crystal	symmetry	system	experiment	theory	remark	result
HfPt₂P₂	P-3m1	-	-	GGA-PBEsol	-	theoretical bandgap 0.0 eV
WNb₂S₄Se₂	P3m1	-	-	DFT-LDA	doubtful: it includes the strain energy of another functional's geometry	formation energy from the elements -1.0 eV atom⁻¹
RuNi₇Si₈	Cm	-	-	r2SCAN meta-GGA	-	atomic volume 12 Å³/atom
Ba₂Fe₂OSe₂H₂	I4/mmm	-	-	OFR2	doubtful: it includes the strain energy of another functional's geometry	formation energy from the elements -1.0 eV atom⁻¹
ScInSn	Cmcm	-	-	PET-MAD-S 1.6 (machine-learned potential)	-	lowest Γ-point phonon frequency excluding acoustic modes (imaginary reported as negative) 41.07 1/cm
SrAuO2	Cmmm	-	-	HSE06 hybrid DFT	doubtful	theoretical E_g (direct) 0.527 eV
Cd₃Pb₄S₃Se₄	R3m	-	-	mBEEF	doubtful: it includes the strain energy of another functional's geometry	formation energy from the elements -0.5 eV atom⁻¹
HfNi₄S₄	I-42m	-	-	SevenNet-l3i5 (machine-learned potential)	-	atomic volume 16 Å³/atom
PdSe₆Br₂	P-1	-	-	vdW-DF2	-	formation energy from the elements -0.2 eV atom⁻¹
SnWSSe₃	Pm	-	-	DFT-LDA	-	electronic density of states near the Fermi level (within about 0.2 eV) 0.257 states/eV per atom
ordered Zr₀.₅Ti₀.₅O₂	I4₁md	at 6 gigapascals	-	rigid-ion Morse (force field)	-	atomic volume 11 Å³/atom
double perovskite Ba₂MgMoO₆	-	-	band gap = 2.7 eV (powder, diffuse reflectance)	HSE06 hybrid DFT	-	theoretical bandgap 3.6 eV
Sc6TiV3Ag2	I4mm	-	-	MACE-MPA-0 (machine-learned potential)	not the ground state	atomic volume 20 Å³/atom
Cs2LiInCl6	Fm-3m	-	-	r2SCAN meta-GGA	-	calculated density 3.620 g/cm³; average nearest-neighbor distance ⟨d_NN⟩ 2.769 Å; cell parameter a 10.33 Å; average distance from the In site to its 6 nearest neighbors 2.537 Å
Hf₃Ni₃Ge₂Si	P-62m	+1.2% isotropic strain within the (10-10) plane	-	SevenNet-0 (machine-learned potential)	-	atomic volume 15 Å³/atom
NbRh	P4/mmm	-	volume = 15.38 Å³/atom (diffraction)	optB88-vdW	-	atomic volume 16 Å³/atom
P₄S₉	P2₁/c	uniaxially strained by +2% along [100], zero transverse strain	-	rVV10	-	hole effective mass (harmonic mean over directions) 2.880 mₑ; strain energy E_s 0.557 meV per atom; σ_uniaxial (tensile > 0) 0.333 GPa
Fe3CoSi4	R3	+3.6% biaxial strain in the (0001) plane, other dimensions held	-	MACE-MPA-0 (machine-learned potential)	-	strain energy E_s 36.08 meV per atom; average in-plane normal stress (+ tensile, − compressive) 13.43 GPa
Co₂Ni	Pnma	-	-	EAM (force field)	-	atomic volume 12 Å³/atom
FeIr₆Cu	P4/mmm	-	-	DFT-LDA	-	electronic density of states near the Fermi level (within about 0.2 eV) 1.169 states/eV per atom; highest spin magnetic moment among all atomic sites 0.000 Bohr magnetons
RhPt₂Cu₄Ni	I4/mmm	-1% isotropic strain within the (001) plane	-	r2SCAN meta-GGA	-	atomic volume 13 Å³/atom
RhNi₃Al₄	P4/mmm	-	-	AM05	-	atomic volume 12 Å³/atom
LiAlO₂	Aem2	-	LiAlO2 (P41212): volume = 10.43 Å³/atom (345 K, diffraction)	r2SCAN meta-GGA	-	atomic volume 10 Å³/atom
AuAl	P2₁/m	uniaxially strained by +1.5% along [001]	unstrained AuAl (monoclinic B31, P21/m): band gap = 0 eV (metallic, no gap)	HSE06 hybrid DFT	-	theoretical bandgap 0.0 eV
Mn₆ZnGe	P-6m2	-	-	GGA-PBEsol	-	atomic volume 11 Å³/atom
HfMo₂S₈	P-3m1	-	-	r2SCAN+D3(BJ)	-	hole effective mass (harmonic mean over directions) 0.717 mₑ
Bi₃Se₃O₂	I4/mmm	at 2 gigapascals	-	r2SCAN+D3(BJ)	-	cell parameter a 3.993 Å; unit-cell parameter c 44.03 Å; calculated density 8.477 g/cm³; average nearest-neighbor distance ⟨d_NN⟩ 2.480 Å; shortest O–X distance (X in the first shell) 2.350 Å; maximum distance from O to its first-shell neighbors 2.352 Å
Sc₈AsPS₄	Amm2	-	-	GGA-PBEsol	-	atomic volume 18 Å³/atom
ordered W₁.₅Mo₀.₅CuAl₅	P4/mmm	+0.5% isotropic strain within the (001) plane	-	EAM (force field)	-	atomic volume 16 Å³/atom
C₂As₂F₁₂N₂Te₄	P2₁/c	at 1 gigapascals	-	HSE06+D3(BJ)	-	theoretical E_g (direct) 2.052 eV
ordered LiIn₀.₅Ga₀.₅Se₂	I-42m	-	-	PET-OMAD-S (machine-learned potential)	-	formation energy from the elements -0.7 eV atom⁻¹
LaInSe₂	Pm	-	-	optB88-vdW	-	formation energy from the elements -1.5 eV atom⁻¹